First-principles data

| compound | symmetry | system | method | remark | result | measured |
|---|---|---|---|---|---|---|
| tetragonal CsRbMg2Bi2 | P4mm | neutral Bi monovacancy (site 1 of 2), 24-atom host supercell | DFT (r2SCAN) | doubtful | total magnetic moment per cell 1 μB | - |
| WMoS2Te2 | - | substitutional Se impurity at the S site (next to 1 Mo and 2 W) in a sheet, 1 of 12 replaced | MS-B86bl | doubtful: it includes the strain energy of another functional's geometry | energy of substitution 0.2 eV | - |
| tetragonal Cu2AgInTiSe4 | P-42m | - | M06-SX | - | hole effective mass (harmonic mean over directions) 1.008 m_0 | - |
| rhombohedral Ta6V7 | R-3m | - | DFT (r2SCAN) | - | lattice parameter a 5.014 Å; c-axis length 27.91 Å; volumetric mass density 11.82 g/cm^3; average nearest-neighbor distance 2.625 Å; minimum distance between any two atoms 2.492 Å | - |
| tetragonal SrCa8Mg4 | I4/mmm | - | optB88-vdW | - | D(E) averaged from about 0.4 eV below to about 0.4 eV above EF 1.050 states/eV per atom | - |
| AlBAs2 | P-4m2 | C substituting for B, 1 in 8 | DFT (LDA) | doubtful | total magnetic moment per cell 0.087 μB; largest on-site spin moment 0.020 μB | - |
| (11-20)-oriented rhombohedral Cd4HgS4Se surface | R3m | slab thickness = 6.2 Å | hybrid DFT (HSE06) | - | E_vac − E_CBM 3.9 eV | - |
| In3GaAs4 | Pmm2 | Si substituting for In (site 2 of 2), 1 in 12 | hybrid DFT (HSE06) | - | computed maximum bandgap in the neighbourhood of the Fermi energy 0.376 eV; computed occupied-unoccupied gap 0.000 eV | undoped In0.75Ga0.25As (alloy, F-43m): band gap 0.57 eV (12 K, band-to-band photoluminescence peak) |
| rhombohedral ScInAl2N4 | R-3m | substitutional P impurity at the N site (site 4 of 5), doped with 12.5% phosphorus | optB86b-vdW | - | computed occupied-unoccupied gap 0.000 eV | - |
| (100)-oriented tetragonal Cd2HgS2Te surface | I-4m2 | slab thickness = 4.3 Å | r²SCAN+D4 | - | E_vac − E_VBM 5.6 eV | - |
| rhombohedral Ba3Cr2S6 | R-3c | substitutional N impurity at the S site, 1 of 24 replaced | DFT-PBEsol | not the ground state | energy of substitution 1.8 eV | - |
| orthorhombic Sn2PbTeO4Br2 | Amm2 | - | MACE-MPA-0 (machine-learned potential) | - | Debye temperature ΘD from the average sound velocity 201.0 K | - |
| TcF2Cl2 | Cmmm | neutral Cl vacancy, 30-atom cell, from the pure elements | r²SCAN+SOC | doubtful: it includes the strain energy of another functional's geometry | energy of formation 2.6 eV | - |
| TlFeBr4 | Pnna | (001) surface, 5.1 Å film | hybrid DFT (HSE06) | not the ground state | average nearest-neighbor distance 2.502 Å; slab thickness d between the centres of the outermost atoms 4.028 Å; minimum distance between any two atoms 2.345 Å | - |
| tetragonal LaNiRuAl2 | P4/nmm | - | MGGAC | - | D(E) averaged from about 0.4 eV below to about 0.4 eV above EF 0.653 states/eV per atom | - |
| BaWFeP2 | I-4m2 | - | vdW-DF2 | - | total magnetic moment per atom 0.4 μB/atom | - |
| orthorhombic MgMn4ZnSe6 | Amm2 | - | DFT (r2SCAN) | - | largest on-site spin moment 4.474 μB | - |
| tetragonal Zr2Pd9Al | P4/mmm | substitutional Ta impurity at the Zr site, 1 of 4 replaced | hybrid DFT (HSE06) | - | D(E) averaged from about 0.4 eV below to about 0.4 eV above EF 0.095 states/eV per atom | - |
| ZrTeHI | - | Sb substituting for Te in a sheet, 1 in 9 | r²SCAN+rVV10 | doubtful | WF 4.1 eV | - |
| monoclinic Mg2VI6 | C2/m | ultrathin sheet, 1-layer | r²SCAN+SOC | - | total magnetic moment per atom 0.3 μB/atom | - |
| (010)-oriented orthorhombic IrB surface | Pnma | slab thickness = 5.7 Å | DFT (r2SCAN) | doubtful: it includes the strain energy of another functional's geometry | surface energy per unit area 2.2 J/m² | - |
| trigonal Pt2Ga2Al | P-3m1 | substitutional Si impurity at the Ga site, 1 of 18 replaced | PET-OMat-S (machine-learned potential) | - | energy of substitution 0.3 eV | - |
| Hf2WIrO8 | Cmm2 | - | DFT-PBEsol | - | D(E) averaged from about 0.4 eV below to about 0.4 eV above EF 0.179 states/eV per atom; Hill-averaged shear modulus GH 93.78 GPa; modulus of elasticity (Hill average) 249.6 GPa; Poisson's ratio (Hill) 0.331; longitudinal acoustic velocity (polycrystalline average) 6.039 km/s; shear sound speed (polycrystalline) 3.038 km/s | - |
| triclinic Sn2SSe3 | P-1 | ultrathin sheet, 2-layer-thick film | rev-vdW-DF2 | - | computed energy band gap 0.5 eV | - |
| (110)-oriented tetragonal Co3Cu surface | P4/mmm | slab thickness = 5.2 Å | hybrid DFT (HSE06) | doubtful: the cells may be in different spin or electronic states, so their differences needn't come from the stated change | WF 4.3 eV | - |
| (11-20)-oriented trigonal LaLuO3 surface | P3m1 | slab thickness = 5.6 Å | DFT (r2SCAN) | - | computed energy band gap 3.0 eV | bulk LaLuO3 (perovskite, Pnma): optical gap 5.6 eV |
| Bi2Sb2Se3Te3 | - | neutral Bi antisite on the Te site (3-fold site) in a sheet, 20-site supercell, all Δμ = 0 relative to the elemental phases | SevenNet-l3i5 (machine-learned potential) | - | energy of formation 0.8 eV | - |
| (110)-oriented tetragonal Zr3Se surface | I-4 | slab thickness = 7.8 Å | rMS-RPBEl | - | WF 3.0 eV | - |
| monoclinic CdSb2Se4 | C2/m | - | r²SCAN+D3(BJ)-ATM | - | computed maximum bandgap in the neighbourhood of the Fermi energy 0.808 eV; computed occupied-unoccupied gap 0.808 eV | - |
| hexagonal Hf3B2Bi | P6_3/mmc | - | DFT (r2SCAN) | doubtful | D(E) averaged from about 0.4 eV below to about 0.4 eV above EF 0.373 states/eV per atom | - |
| trigonal ThCu2P2 | P-3m1 | - | HSE12s | - | computed lowest direct bandgap 1.057 eV | - |
| (11-20)-oriented rhombohedral CaZnSbH surface | R3m | slab thickness = 8.6 Å | DFT (r2SCAN) | - | computed energy band gap 1.5 eV | - |